{"formula": "AlSc2Y2N5", "sg": "#12", "xc": "DFT-PBE", "volume [Å³ per atom]": 12.4}
{"formula": "TlAuSe2", "sg": "#119", "case": "(001) biaxial strain, ε = -1%", "xc": "DFT-PBEsol", "volume [Å³ per atom]": 24.3}
{"formula": "BiLiO3", "sg": "#161", "xc": "MACE-MPA-0 (machine-learned potential)", "volume [Å³ per atom]": 12.1}
{"formula": "Al12Mo", "sg": "#204", "case": "-1% uniaxial deformation along [111]", "xc": "SevenNet-0 (machine-learned potential)", "volume [Å³ per atom]": 16.7}
{"formula": "Ni2Pd2GeSi3", "sg": "#6", "case": "(001) biaxial strain, ε = +2%", "xc": "DFT-PBEsol", "volume [Å³ per atom]": 13.8}
{"formula": "CoFe7", "sg": "#10", "case": "(100) biaxial strain, ε = +1.6%", "xc": "MEAM (force field)", "volume [Å³ per atom]": 11.9}
{"formula": "baddeleyite-type TiO2", "sg": "P21/c", "experiment": "volume 8.68 Å³/atom (diffraction)", "xc": "DFT-PBEsol", "volume [Å³ per atom]": 9.6}
{"formula": "InZnScC2", "sg": "#115", "xc": "MACE-MPA-0 (machine-learned potential)", "volume [Å³ per atom]": 15.4}
{"formula": "AlGaIn2P4", "sg": "#115", "xc": "PET-OMat-S+D3(BJ) (machine-learned potential)", "volume [Å³ per atom]": 22.7}
{"formula": "SnGe", "sg": "#216", "xc": "rSCAN", "volume [Å³ per atom]": 28.9}
{"formula": "CrSe2", "sg": "#164", "xc": "rVV10", "volume [Å³ per atom]": 20.9}
{"formula": "IrCuBaAs2", "sg": "#119", "xc": "DFT-PBEsol", "volume [Å³ per atom]": 20.6}
{"formula": "rhombohedral Sb", "sg": "#166", "case": "(0001) biaxial strain, ε = +0.5%", "experiment": "unstrained Sb (R-3m): volume 29.99 Å³/atom (78 K, diffraction)", "xc": "PET-MAD-S 1.6 (machine-learned potential)", "volume [Å³ per atom]": 31.8}
{"formula": "cubic TiSrO3", "sg": "#221", "experiment": "volume 11.85 Å³/atom (diffraction)", "xc": "MACE-MPA-0 (machine-learned potential)", "volume [Å³ per atom]": 12.3}
{"formula": "AlGa3PSb3", "sg": "#8", "xc": "PET-MAD-S 1.6 (machine-learned potential)", "volume [Å³ per atom]": 26.7}
{"formula": "MoTaS2Se2", "sg": "#156", "xc": "PBE+D3(BJ)", "volume [Å³ per atom]": 19.2}
{"formula": "Ge3C5", "sg": "P-43m", "xc": "DFT-PBEsol", "volume [Å³ per atom]": 10.1}
{"formula": "MgCd3S2Se2", "sg": "#156", "xc": "RPBE", "volume [Å³ per atom]": 28.1}
{"formula": "B2 RuHf", "experiment": "volume 16.77 Å³/atom (diffraction)", "xc": "LAK", "volume [Å³ per atom]": 17.4}
{"formula": "HfZrTi4N6", "sg": "C2/m", "xc": "PET-OMat-S (machine-learned potential)", "volume [Å³ per atom]": 10.5}
{"formula": "GeS2", "sg": "#72", "case": "(001) biaxial strain, ε = +2.4%", "experiment": "unstrained GeS2 (I-42d): volume 22.88 Å³/atom (diffraction)", "xc": "PET-OMat-S+D3(BJ) (machine-learned potential)", "remark": "doubtful: it relaxed to a cell whose proportions differ from the given one's by over 8%", "volume [Å³ per atom]": 26.9}
{"formula": "Pd3P2S8", "sg": "P-3m1", "case": "-1.5% uniaxial strain along [1-100]", "experiment": "unstrained Pd3P2S8 (P-3m1): volume 22.54 Å³/atom (diffraction)", "xc": "PET-MAD-S 1.6+D3(BJ) (machine-learned potential)", "volume [Å³ per atom]": 22.6}
{"formula": "Si5Ge3Sn2", "sg": "#160", "case": "(0001) biaxial strain, ε = -1.5%", "xc": "PET-OMat-S (machine-learned potential)", "volume [Å³ per atom]": 23.7}
{"formula": "Cs2CuAlCl6", "sg": "Fm-3m", "xc": "DFT-PBEsol", "volume [Å³ per atom]": 23.8}